First-principles data

- α-cristobalite O2Si, -1.5% axial strain in the [001] direction: non-SCC DFTB (tight binding) volume per atom 13.3 Å3/atom; vs observed: unstrained O2Si (P41212): volume = 14.11 Å³/atom (10 K, diffraction)
- delta′-NNb [#194], -1% axial strain in the [0001] direction: optB88-vdW (remark: without LO-TO splitting) highest phonon wavenumber at q = 0 (without LO–TO splitting) 684 cm^-1
- Ca2Fe6O12Sr [#174]: r2SCAN magnetic moment 0.00 μB/atom
- AlGaInP3 [#156]: PET-MAD-S 1.6 (machine-learned potential) (remark: without LO-TO splitting) highest phonon wavenumber at q = 0 (without LO–TO splitting) 456 cm^-1
- Ag4Cu5SbSn2 [#8]: PBEsol shortest bond length from Sb to its first coordination sphere 2.735 Å, longest center-to-vertex distance in the Sb coordination polyhedron 2.956 Å
- BiPbZn2 [#6]: PW91 average DOS within approximately ±0.2 eV of the Fermi level 0.414 states/eV per atom, average Fermi velocity 9.374 10⁵ m/s
- TaPt2S6 [C2/m], on the lattice of TaPt2Se6: r²SCAN+D3(BJ) mean nearest-neighbour distance 2.432 Å, avg. NN distance at the S site (3 neighbors) 2.456 Å
- CuSn4 [#68], -3% axial strain along [010] at fixed cross-section: WC (remark: doubtful) average DOS within approximately ±0.2 eV of the Fermi level 0.444 states/eV per atom
- GeO [#36], pressure: 1 GPa: LDA volume per atom 13.4 Å3/atom
- S3SeSnV [#156], [11-20]–[1-100] shear strain: +2.4%: PBE+D3(BJ) (remark: doubtful: the average over energy may be far from the value at the Fermi level itself, and can even change the other way) average DOS within approximately ±0.2 eV of the Fermi level 0.261 states/eV per atom
- N4Sn2Zr [#6]: PBEsol volume per atom 16.3 Å3/atom
- B1 ClLi, pressure: 3 GPa: GW (G0W0@LDA) calculated E_g (direct) 9.502 eV; vs observed: ClLi (rock salt, Fm-3m) at ambient pressure: band gap = 9.4 eV (mostly low-temperature values)
- CGe2O2 [#119], under biaxial strain of -2% in the (001) plane: PBE+D3(BJ) strain perpendicular to the (001) plane 2.912 %
- Al3P2As [P3m1], -0.75% uniaxial strain along [1-100]: PBE average strain perpendicular to the loading direction 0.184 %
- BaSb2 [#11], under biaxial strain of +1.5% in the (001) plane: LDA volume per atom 33.5 Å3/atom
- CRe2ScSi [#63], cell parameters taken from YRe2SiC: PBEsol mean nearest-neighbour distance 2.191 Å, avg. NN distance at the Sc site (4 neighbors) 2.703 Å
- cubic perovskite CdCsF3 [#221], -2% axial strain in the [110] direction: PBEsol E(ε) − E(0) 1.589 meV per atom, uniaxial stress σ (positive in tension) -1.282 GPa
- Hg4S2SeTe [#47]: PBE average DOS within approximately ±0.2 eV of the Fermi level 0.489 states/eV per atom
- Sr2Cu3O4Br2 [I4/mmm]: PW91 magnetic moment 0.00 μB/atom
- GaInSe2 [#108]: rev-vdW-DF2 density 5.492 g/cm^3, mean nearest-neighbour distance 2.591 Å, a-axis lattice constant 8.213 Å, length of lattice vector c 6.141 Å, shortest interatomic distance involving Ga 2.431 Å
- WMoSe4, sheet, -2.4% biaxial strain in its plane: PBEsol mean nearest-neighbour distance 2.505 Å, z_max − z_min of the atomic positions 3.398 Å, shortest bond length from Mo to its first coordination sphere 2.503 Å, longest center-to-vertex distance in the Mo coordination polyhedron 2.506 Å
- SeSn2Te3 [#166]: PBEsol heat of formation -0.14 eV/atom
- Mg [Fm-3m]: optB88-vdW average DOS within approximately ±0.2 eV of the Fermi level 0.479 states/eV per atom, G_H 17.12 GPa, Young's modulus E in the Hill approximation 44.44 GPa, isotropic Poisson ratio (VRH) 0.298, isotropic aggregate V_P 5.804 km s⁻¹, transverse elastic wave velocity in the polycrystal 3.112 km s⁻¹; vs observed: Mg (P63/mmc): Young's modulus = 45 GPa (soft), Poisson's ratio = 0.29 (isotropic), longitudinal speed of sound = 5.77 km/s (polycrystal, 295 K), transverse speed of sound = 3170 m/s, or 3.17 km/s; Mg (hcp, P63/mmc): shear modulus = 16.5 GPa
- CuIn2Ni3 [#187], pressure: 12 GPa: PET-OMat-S (machine-learned potential) volume per atom 13.2 Å3/atom